Simulation summary

DFT-PBE gives HfWC (P3m1) (remark: doubtful: it includes the strain energy of another functional's geometry) a formation energy of -0.4 eV per atom. DFT-r2SCAN predicts that Ga1 In2 P3 (I$\bar{4}$m2) (lattice parameters set to In$_2$AlP$_3$ values) has a m$_e$* of 0.10 m_0. PET-OMAD-S (machine-learned potential) gives indium phosphide ((111) biaxial strain, ε = -1.5%) a strain energy E$_s$ of 4.868 meV atom⁻¹ and a mean in-plane normal stress in the tension-positive convention of -2.078 GPa. PBEsol+D3 predicts that tetragonal rutile tin dioxide ((001) biaxial strain, ε = -2%) has a cell volume per atom of 12 Å^3/atom. As measured, unstrained SnO2 (P42/mnm) has a volume of 11.92 Å³/atom (diffraction). DFT-PBEsol predicts that Nb3W (Fm-3m) has a crystallographic density D$_x$ of 11.37 g cm⁻³, a mean NN distance of 2.799 Å, a unit cell dimension a of 6.464 Å, a mean separation ⟨d⟩ between niobium and its 8 closest neighbors of 2.799 Å and a mean separation ⟨d⟩ between tungsten and its 8 closest neighbors of 2.799 Å. PET-OMAD-S (machine-learned potential) gives Al3 As1 Sb2 (P3m1) a formation energy of -0.2 eV per atom. DFT-PBEsol predicts that tetragonal silicon disulfide ((001) biaxial strain, ε = -1.5%) has a cell volume per atom of 21 Å^3/atom. When unstrained SiS2 (I-42d) is measured, the volume is 21.34 Å³/atom (diffraction). DFT (LDA) gives BaPbF4 (P4/mmm) a cell volume per atom of 17 Å^3/atom. DFT-PBEsol gives antifluorite Li2S (Fm-3m) (+1.2% biaxial strain in the (111) plane) a unit cell dimension a of 5.691 Å, a crystallographic density D$_x$ of 1.656 g cm⁻³, a mean NN distance of 2.443 Å, a shortest center-to-vertex distance in the S coordination polyhedron of 2.443 Å, a distance from sulfur to the furthest atom in its first coordination sphere of 2.471 Å and a relative change in the (111) interplanar spacing of -0.523 %. Measurements on unstrained Li2S (Fm-3m) find a density of 1.64 g/cm³. Measurements on unstrained Li2S (antifluorite, Fm-3m) find a = 5.708 Å. DFT-PBEsol predicts that Ag1 As1 Ba1 (P$\bar{6}$m2) has a formation energy of -0.8 eV per atom. AM05 gives Nb2SnC MAX phase (P63/mmc) a N(E) within ~0.2 eV of E$_F$ of 0.442 states/eV per atom. revPBE gives barium-I (at 1.5 gigapascals) a N(E) within ~0.2 eV of E$_F$ of 1.218 states/eV per atom, an average electron speed at the Fermi level of 4.091 10⁵ m/s, a direction-averaged Drude plasma frequency of 3.110 eV and a direction-averaged ρλ of 22.08 10⁻¹⁶ Ω m². DFT-PBEsol gives Al3PSb2 (Imm2) a bulk modulus B$_0$ of 62 GPa. PET-OMAD-S (machine-learned potential) predicts that Pd2In3 (P-3m1) has a cell volume per atom of 20 Å^3/atom. PET-MAD-S 1.6+D3(BJ) (machine-learned potential) predicts that Ga1 In1 N3 Sc1 (P3m1) has a cell volume per atom of 11 Å^3/atom. MS2 gives Ge1 N1 Na1 O1 (R3m) a m$_e$* of 0.34 m_0. PBEsol+SOC predicts that platinum monogermanide (P6$_3$/mmc) has a N(E) within ~0.2 eV of E$_F$ of 0.441 states/eV per atom and an average electron speed at the Fermi level of 7.543 10⁵ m/s. DFT-PBEsol predicts that Ag1 Cu2 Ti1 (I$\bar{4}$m2) has a cell volume per atom of 14 Å^3/atom. DFT-HSE06 predicts that Al2 In1 N3 (P3m1) has a computed lowest direct band-gap energy E$_{dir}$ of 2.334 eV. DFT-PBEsol predicts that Na1 P1 Zn1 (P4/nmm) has a crystallographic density D$_x$ of 3.605 g cm⁻³, a mean NN distance of 2.637 Å, a unit cell dimension a of 4.005 Å, a lattice constant c of 6.853 Å and a P-site bond length averaged over the 4 nearest neighbours of 2.474 Å. In experiments on it, a = 4.066 Å. DFT-PBEsol gives NaCl-type scandium arsenide a N(E) within ~0.2 eV of E$_F$ of 0.138 states/eV per atom, a direction-averaged Drude plasma frequency of 3.131 eV and a direction-averaged ρλ of 37.40 10⁻¹⁶ Ω m². MEAM (force field) predicts that palladium (-1.2% strain applied along the [001] axis) has a cell volume per atom of 15 Å^3/atom. Experiment gives unstrained Pd (Fm-3m) a volume of 14.75 Å³/atom (diffraction). LAK predicts that ordered Sc$_{0.5}$Al$_{0.5}$N (P3m1) has a hole effective mass m$_h$* harmonically averaged over directions of 3.175 m_0. DFT-PBEsol gives tetragonal yttrium dicarbide (-2% strain applied along the [001] axis) a basal-plane ρλ of 11.81 10⁻¹⁶ Ω m², a c-axis resistivity–mean free path product of 7.913 10⁻¹⁶ Ω m², a strain energy E$_s$ of 8.946 meV atom⁻¹ and a uniaxial stress (tension positive) of -11.21 GPa. DFT-PBEsol gives ordered In$_{0.5}$Al$_{0.5}$P$_{0.5}$As$_{0.5}$ (P3m1) a computed energy gap of 1.2 eV. DFT-PBEsol gives Cd1 Ti1 (P4/nmm) ((001) biaxial strain, ε = +1%) an electron-phonon resistivity at 300 K of 23 micro-ohm cm. DFT (LDA) gives rock-salt TlCl (Fm-3m) a computed energy gap of 1.8 eV. In the lab, TlCl (CsCl structure, Pm-3m) shows a band gap of 3.25 eV (4.2 K, indirect, X6+ to R6-). DFT-PBEsol gives ordered GaP$_{0.5}$Sb$_{0.5}$ (P$\bar{4}$m2) a bulk modulus B$_0$ of 64 GPa. PET-OMat-S (machine-learned potential) gives wurtzite ZnTe (P63mc) a formation energy of -0.5 eV per atom. Experimentally, ZnTe (F-43m) has a formation enthalpy of -117.6 kJ/mol. SevenNet-l3i5 (machine-learned potential) gives Mo1 Ni1 (Pm$\bar{3}$m) (remark: without LO-TO splitting) a maximum zone-center phonon frequency (no LO-TO splitting) of 166 cm⁻¹. DFT-PBEsol gives tetragonal CsO2 (I4/mmm) a N(E) within ~0.2 eV of E$_F$ of 2.086 states/eV per atom, an average electron speed at the Fermi level of 0.992 10⁵ m/s, a direction-averaged Drude plasma frequency of 1.885 eV, an unscreened plasma energy in the basal plane of 1.450 eV, a free-carrier plasma energy in the c direction of 2.541 eV and a direction-averaged ρλ of 14.19 10⁻¹⁶ Ω m². DFT-PBEsol predicts that Mo1 Ru3 (Pm$\bar{3}$m) has a crystallographic density D$_x$ of 11.99 g cm⁻³, a mean NN distance of 2.694 Å, a unit cell dimension a of 3.809 Å and a Ru-site bond length averaged over the 8 nearest neighbours of 2.694 Å.